Calculated properties

* TiNi in P31m, no. 157: r²SCAN ρ_calc 6.64 g/cm³, E_hull (compound itself excluded from the hull) 28 meV/atom, atomisation energy per atom 5.04 eV atom⁻¹, total density of states (TDOS) at EF 0.72 per eV per atom; vs lab value: TiNi (phase not stated): density 6450 kg/m³
* AgInS2 in R-3m: r²SCAN formation energy per atom -0.5 eV atom⁻¹
* orthorhombic CoTe2 (110) surface: r²SCAN+D4 electron work function 5.1 eV
* Ta2NbNiP2S2 in R3m: PBEsol net magnetization 0.0 μB per atom
* CoNi in Pnma, no. 62: PBEsol max. atomic moment 1.72 μ_B, volume magnetization μ0M 1.31 T, abs((N_↑ − N_↓)/(N_↑ + N_↓)) at EF 72 %, energy by which FM order is favored over the best competing order 101 meV per magnetic atom; vs lab value: Co0.5Ni0.5 (alloy, fcc, Fm-3m): saturation moment per atom 1.173 μB (298 K); CoNi (alloy, Fm-3m): ordered moment 1.8 μB (for Co, neutron diffuse scattering)
* Fe3Ir4B in P63/mmc, no. 194: r²SCAN max. atomic moment 3.17 μ_B, volume magnetization μ0M 0.40 T, abs((N_↑ − N_↓)/(N_↑ + N_↓)) at EF 14 %, energy by which FM order is favored over the best competing order -86.6 meV per magnetic atom
* CuTiSbS4 in Pmn21, no. 31: r²SCAN+rVV10 net magnetization 0.0 μB per atom
* Ba10(PO4)6S in P-3, no. 147: HSE06 computed band gap 4.2 eV
* CuMgO2 in I41/amd: r²SCAN ρ_calc 5.12 g/cm³, E_hull (compound itself excluded from the hull) 56 meV/atom, atomisation energy per atom 4.64 eV atom⁻¹
* Co2NiPt in Ama2, no. 40: r²SCAN formation energy per atom -0.1 eV atom⁻¹
* hexagonal Cu3P (20-21) surface: r²SCAN+rVV10 surface energy γ 1.2 J m⁻²
* TiRuO3 in R3c: r²SCAN+U ρ_calc 6.37 g/cm³
* YCrMoN4 in P2/m, no. 10: r²SCAN (remark: the magnetic order is undecided) net magnetization 0.4 μB per atom
* KNa2Sb in Fm-3m: HSEsol formation energy per atom -0.5 eV atom⁻¹
* BiMnO3 in P21/m: r²SCAN+U formation energy per atom -1.7 eV atom⁻¹
* Cu6B12O25 in P1, no. 1: r²SCAN+U atomic volume 9 A^3/atom
* MgMn2GaGe2 in P4mm, no. 99: r²SCAN ρ_calc 5.69 g/cm³, E_hull (compound itself excluded from the hull) 61 meV/atom, atomisation energy per atom 3.30 eV atom⁻¹, total density of states (TDOS) at EF 0.34 per eV per atom
* ScSbSe2 in P21/m, no. 11: r²SCAN+rVV10 ρ_calc 4.60 g/cm³, E_hull (compound itself excluded from the hull) 83 meV/atom, atomisation energy per atom 4.32 eV atom⁻¹
* Au5BO4 in P2/c, no. 13: r²SCAN ρ_calc 12.36 g/cm³, E_hull (compound itself excluded from the hull) 62 meV/atom, atomisation energy per atom 4.10 eV atom⁻¹, total density of states (TDOS) at EF 0.11 per eV per atom
* Ho2Mn2Fe2Si2CN in C2/m, no. 12: r²SCAN atomic volume 14 A^3/atom
* Sc4CoRu7Sb4 in P-43m: r²SCAN formation energy per atom -0.6 eV atom⁻¹
* Ba3Mn2As2Te2 (10-14) surface in R-3m, no. 166: r²SCAN+rVV10 (remark: may be polar) surface energy γ 0.6 J m⁻²
* TaPd2Se4 in Pbam, no. 55: r²SCAN+rVV10 atomic volume 20 A^3/atom
* Ga2NbO5 in Cc, no. 9: HSE06 computed min. direct gap 3.74 eV, ρ_calc 5.50 g/cm³